{"compound": "Si2CGe", "space_group": "P3m1", "system": "at 2 GPa", "method": "rev-vdW-DF2", "density of states within about 0.2 eV of the Fermi energy [states/eV per atom]": 0.256, "average Fermi velocity [10⁵ m/s]": 5.750}
{"compound": "hafnium cobalt carbide Hf4Co2C", "space_group": "Fd-3m", "method": "PBE", "total magnetic moment per atom [Bohr magnetons per atom]": 0.0}
{"compound": "boron nitride (BN)", "system": "2D form", "method": "PBEsol", "lattice parameter a [Å]": 2.504, "⟨d_NN⟩ [Å]": 1.445, "thickness between the outermost atoms [Å]": 0.000}
{"compound": "In3GaTeSe3", "space_group": "P3m1", "system": "+1% uniaxial strain along [11-20]", "method": "MACE-MPA-0+D3(BJ) (machine-learned potential)", "V/N [Å^3/atom]": 30}
{"compound": "CrNbCSi", "space_group": "R3m", "system": "biaxially strained by -1.6% in the (0001) plane", "method": "vdW-DF-cx", "density of states within about 0.2 eV of the Fermi energy [states/eV per atom]": 0.918, "average Fermi velocity [10⁵ m/s]": 2.697, "spin polarisation near the Fermi level [%]": -8.96, "largest atomic spin magnetic moment [μB]": 0.219}
{"compound": "FeSi2", "space_group": "P4/mmm", "method": "PBEsol", "lattice parameter a [Å]": 2.678, "unit-cell parameter c [Å]": 5.109, "D_calc [g/cm^3]": 5.075, "⟨d_NN⟩ [Å]": 2.337, "observed": "a = 2.725, c = 5.202 Å (diffraction), density 4.69 g/cm³ (α, pycnometric)"}
{"compound": "Mn-Fe-Ni compound MnFe2Ni9", "space_group": "Cmmm", "method": "PBE", "maximum first-shell bond length around iron [Å]": 2.517}
{"compound": "magnesium tin hafnium oxide Mg2SnHfO6", "space_group": "R3", "method": "MACE-MPA-0 (machine-learned potential)", "G_H [GPa]": 75.17, "polycrystalline Young's modulus (Hill) [GPa]": 193.1, "elastic modulus C11 [GPa]": 273.2, "elastic modulus C12 [GPa]": 114.0, "elastic modulus C13 [GPa]": 83.08, "elastic modulus C33 [GPa]": 241.2}
{"compound": "gallium aluminum nitride Ga3AlN4", "space_group": "P-43m", "method": "HSE06@PBE", "theoretical band-gap energy [eV]": 3.6, "observed": "Al0.25Ga0.75N (alloy, amorphous): optical gap 4.1 eV (film, from transmission cutoff near 300 nm, UV-visible transmission)"}
{"compound": "potassium magnesium yttrium nitride KMgYN2", "space_group": "P-4m2", "system": "at p = 2 GPa", "method": "MACE-MPA-0 (machine-learned potential)", "V/N [Å^3/atom]": 20}
{"compound": "HfZrSi2O8", "space_group": "I-4", "system": "+1% strain applied along the [001] axis", "method": "PBEsol", "theoretical direct gap E_g,dir [eV]": 4.544}
{"compound": "aluminum gallium nitride Al3GaN4", "space_group": "C2/m", "system": "at p = 6 GPa", "method": "SevenNet-l3i5 (machine-learned potential)", "V/N [Å^3/atom]": 9}
{"compound": "WMoS2Se2", "space_group": "P-6m2", "system": "-1.5% biaxial strain in the (0001) plane", "method": "PBE+D3(BJ)", "energy difference ΔE with respect to the unstrained lattice [meV atom⁻¹]": 7.221, "mean in-plane stress σ_∥ (positive = tensile) [GPa]": -4.136}
{"compound": "barium strontium tin oxide Ba2SrSn3O9", "space_group": "Cmmm", "method": "PBEsol", "E_form [eV/atom]": -2.3}
{"compound": "Ti-Nb-Co compound Ti3NbCo12", "space_group": "Cmmm", "system": "at p = 2.5 GPa", "method": "PBEsol", "lattice parameter a [Å]": 7.047, "b-axis length [Å]": 9.978, "unit-cell parameter c [Å]": 4.987, "D_calc [g/cm^3]": 8.938, "⟨d_NN⟩ [Å]": 2.475, "shortest Co–neighbor distance in the first coordination shell [Å]": 2.473}
{"compound": "IrCo3GeSi3", "space_group": "R3", "system": "at p = 1.5 GPa", "method": "SevenNet-l3i5 (machine-learned potential)", "V/N [Å^3/atom]": 12}